W2Co3Ag (R-3m) / EAM (force field) / bulk modulus B_0: 223 GPa
tetragonal Mg2FeIr5C2 (#127) / DFT (PBE) / total magnetic moment per atom: 0.3 μB/atom
corderoite (Hg3S2Cl2), at 4 GPa / AM05 / average volume per atom: 23 Å3/atom; vs expt.: Hg3S2Cl2 (I213) at ambient pressure: volume 25.52 Å³/atom (diffraction)
spinel ZnSc2O4 / DFT (PBEsol) / elastic tensor component C44: 91.12 GPa / Poisson's ratio (Hill): 0.295 / longitudinal sound speed in the polycrystalline material: 7.724 km s⁻¹ / polycrystalline shear wave velocity: 4.166 km s⁻¹ / θ_D^el: 609.3 K
hexagonal ordered W0.5Mo0.5Se2 (#187), -0.8% biaxial strain in the (0001) plane / DFT (LDA) / average volume per atom: 19 Å3/atom
orthorhombic Pt2PbSi (#26), on the lattice of Pt2GeSi / DFT (PBEsol) / mean NN distance: 2.370 Å / average nearest-neighbor distance at the 8-coordinate Pb site: 2.731 Å
tetragonal LaSnPt2 (#123) / DFT (PBE) (remark: doubtful) / Fermi velocity averaged over the Fermi surface: 6.377 10⁵ m/s
MgCdGa4O8 (F-43m) / DFT (PBEsol) / enthalpy of formation: -2.0 eV atom⁻¹
tetragonal ordered Cd0.2Zn0.8Se (#119), -3% uniaxial strain along [001] / DFT (PBE) / average volume per atom: 25 Å3/atom
1T-HfSe2 (P-3m1), +1.5% biaxial strain in the (0001) plane / rev-vdW-DF2 / wavenumber of the lowest-lying optical phonon at the Brillouin zone centre (negative if imaginary): 93.39 cm-1
orthorhombic GaAlNP (#25), -1% biaxial strain in the (010) plane / MACE-MPA-0 (machine-learned potential) / strain energy per atom: 1.714 meV/atom / half-trace of the in-plane stress tensor (compression negative): -1.772 GPa
monoclinic Cd3PbS2Se2 (#6), on the lattice of Cd3HgS2Se2 / DFT (PBE) / mean NN distance: 2.569 Å / average nearest-neighbor distance at the 4-coordinate Pb site: 2.813 Å
SiO2 (Ama2) / HSE06@PBE / computed bandgap: 7.5 eV; vs expt.: SiO2 (α-quartz, P3121): band gap 8.9 eV
γ-TiAl, -2.4% biaxial strain in the (100) plane / MACE-MPA-0 (machine-learned potential) (remark: without LO-TO splitting) / top zone-centre optical mode: 306 cm-1
tetragonal Al3PAs2 (#119) / GFN1-xTB (tight binding) / average volume per atom: 22 Å3/atom
hexagonal SbVS4 (#187), spins alternating (0001) planes / vdW-DF-cx (remark: doubtful: it includes the strain energy of another functional's geometry) / energy difference E − E_FM (reference initialized as FM): 9.86 meV per V atom
cubic La3Al (#221) / MACE-MPA-0 (machine-learned potential) / enthalpy of formation: -0.2 eV atom⁻¹
orthorhombic ordered Hf0.25Ti0.75O2 (#47) / DFT (PBEsol) (remark: doubtful) / effective mass of electrons: 0.91 mₑ
trigonal CdZn5S6 (#156) / PBEsol+D3 / hole effective mass (harmonic mean over directions): 0.561 mₑ
orthorhombic Sn2PI (#26) / rev-vdW-DF2 / average volume per atom: 31 Å3/atom
rhombohedral CoCu (#166), at 12 GPa / DFT (PBE) / density of states at the Fermi energy: 0.968 states/eV per atom / Fermi velocity averaged over the Fermi surface: 3.622 10⁵ m/s / electron spin polarization in an energy window around E_F: -64.32 % / largest atomic spin magnetic moment: 1.527 μ_B
PbSrZr2O6 (P4/mmm), on the lattice of PbSrTi2O6 / SCAN (remark: doubtful) / hole effective mass (harmonic mean over directions): 0.673 mₑ
MnFe4Co3 (Pm), -0.5% uniaxial strain along [001] / DFT (PBEsol) / total magnetic moment per atom: 2.2 μB/atom
FeGaO3 (R32) / MACE-MPA-0 (machine-learned potential) / bulk modulus B_0: 138 GPa; vs expt.: FeGaO3 (R3c): bulk modulus 223 GPa (powder, synchrotron X-ray diffraction in a diamond anvil cell)